{"formula": "BaZnBi2", "sg": "I4/mmm, #139", "xc": "r2SCAN+rVV10", "average volume per atom [A^3/atom]": 31.6}
{"formula": "Pr2O2Te (praseodymium oxytelluride)", "sg": "I4/mmm, #139", "xc": "r2SCAN", "average volume per atom [A^3/atom]": 21.9, "lab value": "volume 21.16 Å³/atom (diffraction)"}
{"formula": "Cu6P2S", "sg": "I4/mmm, #139", "xc": "r2SCAN", "average volume per atom [A^3/atom]": 13.8}
{"formula": "CsNaSe", "sg": "P4/nmm, #129", "xc": "r2SCAN+rVV10", "average volume per atom [A^3/atom]": 32.8, "lab value": "volume 33.56 Å³/atom (diffraction)"}
{"formula": "CoPtBe2", "sg": "Fm-3m, #225", "xc": "PBEsol", "average volume per atom [A^3/atom]": 9.8}
{"formula": "Li4Al3H3", "sg": "R-3m, #166", "xc": "r2SCAN+rVV10", "average volume per atom [A^3/atom]": 11.4}
{"formula": "S4Cl", "sg": "Imm2", "xc": "r2SCAN+rVV10", "average volume per atom [A^3/atom]": 26.2}
{"formula": "ZnGa2GeN4", "sg": "P-42m, #111", "xc": "HSE06", "average volume per atom [A^3/atom]": 11.3}
{"formula": "body-centered cubic columbium", "xc": "r2SCAN", "average volume per atom [A^3/atom]": 18.0, "lab value": "volume 18.56 Å³/atom (diffraction)"}
{"formula": "SnI2Cl4", "sg": "Pca21, #29", "xc": "r2SCAN+rVV10", "average volume per atom [A^3/atom]": 36.0}
{"formula": "Sc3Ir", "sg": "Pnma, #62", "xc": "r2SCAN", "average volume per atom [A^3/atom]": 21.4}
{"formula": "TiVH3", "sg": "Cmmm, #65", "case": "spin polarization neglected", "xc": "r2SCAN", "average volume per atom [A^3/atom]": 7.5}